GaAl₆BN₈ in #115, (001) plane strained biaxially by +1% by DFT (PBEsol) (remark: without LO-TO splitting) => highest Γ-point phonon frequency 812 cm-1
BaAg3In in I4mm by HSE06 hybrid DFT (remark: without LO-TO splitting) => highest Γ-point phonon frequency 148 cm-1
Ga₄Al₂N₅Sb in #156 by r2SCAN meta-GGA (remark: without LO-TO splitting) => highest Γ-point phonon frequency 742 cm-1
Mg₃ZnSeTe₃ in #6 by r2SCAN meta-GGA (remark: without LO-TO splitting) => highest Γ-point phonon frequency 298 cm-1
TlSbTeO₆ in #149 by HSE06 hybrid DFT (remark: without LO-TO splitting) => highest Γ-point phonon frequency 703 cm-1
AgHg₂InTe₄ in #121 by r2SCAN meta-GGA (remark: without LO-TO splitting) => highest Γ-point phonon frequency 161 cm-1
Mg₂HgSTe₂ in #44 by DFT (PBEsol) (remark: without LO-TO splitting) => highest Γ-point phonon frequency 323 cm-1
RhPt₂Sn in #123 by MACE-MPA-0 (machine-learned potential) (remark: without LO-TO splitting) => highest Γ-point phonon frequency 179 cm-1
ZrTa₂Mo in #123 by EAM (force field) (remark: doubtful: it relaxed to a cell whose proportions differ from the given one's by over 8%; without LO-TO splitting) => highest Γ-point phonon frequency 200 cm-1
Sr₂AuAs in #225 by DFT (PBEsol) (remark: without LO-TO splitting) => highest Γ-point phonon frequency 128 cm-1
La₂SeO₅ in #39, at a pressure of 2 GPa by DFT (PBEsol) (remark: without LO-TO splitting) => highest Γ-point phonon frequency 798 cm-1
Mn2Ge in P63/mmc, +1% biaxial strain in the (0001) plane by DFT (PBEsol) (remark: without LO-TO splitting) => highest Γ-point phonon frequency 290 cm-1
NiSe in #166 by r2SCAN+rVV10 (remark: without LO-TO splitting) => highest Γ-point phonon frequency 270 cm-1
β-cristobalite SiO2 in I-42d by r2SCAN meta-GGA (remark: without LO-TO splitting) => highest Γ-point phonon frequency 1138 cm-1 [experiment: SiO2 (P42/mnm): highest zone-centre phonon = 966.2 cm⁻¹ (Raman)]
HfNb₂N in #129 by HSE06 hybrid DFT (remark: without LO-TO splitting) => highest Γ-point phonon frequency 545 cm-1
ZnPb₂I₆ in #12 by r2SCAN+rVV10 (remark: without LO-TO splitting) => highest Γ-point phonon frequency 142 cm-1
Cd₆HfO₈ in #225, with the lattice vectors of Ca₆HfO₈ by HISS (remark: without LO-TO splitting) => highest Γ-point phonon frequency 622 cm-1
rock-salt SnTe in Fm-3m, +1% biaxial strain in the (111) plane by DFT (PBEsol) (remark: doubtful: the k-mesh, or the interpolation on it, may be too coarse; without LO-TO splitting) => highest Γ-point phonon frequency 30 cm-1 [experiment: unstrained SnTe (rock salt, Fm-3m): zone-centre TO phonon = 3.2 meV, or 25.8 cm⁻¹ (4 K)]
MnWF₆ in #148 by r2SCAN meta-GGA (remark: without LO-TO splitting) => highest Γ-point phonon frequency 666 cm-1
BaPt₂As in #122 by HSE06 hybrid DFT (remark: without LO-TO splitting) => highest Γ-point phonon frequency 316 cm-1
Sn₂GeSe₃ in #156, (11-20) plane strained biaxially by +0.8% by SOGGA11 (remark: doubtful: differences from other cells or methods may come from unequal k-meshes, smearings or other settings; without LO-TO splitting) => highest Γ-point phonon frequency 182 cm-1
GeBiTe₂Se in #5 by HSE06+D3(BJ) (remark: without LO-TO splitting) => highest Γ-point phonon frequency 312 cm-1
TiW2O8 in P-3m1, on the lattice of HfW2O8 by rVV10 (remark: doubtful: it relaxed to a cell whose proportions differ from the given one's by over 8%; without LO-TO splitting) => highest Γ-point phonon frequency 960 cm-1
NiFe in Cmmm by r2SCAN meta-GGA (remark: without LO-TO splitting) => highest Γ-point phonon frequency 297 cm-1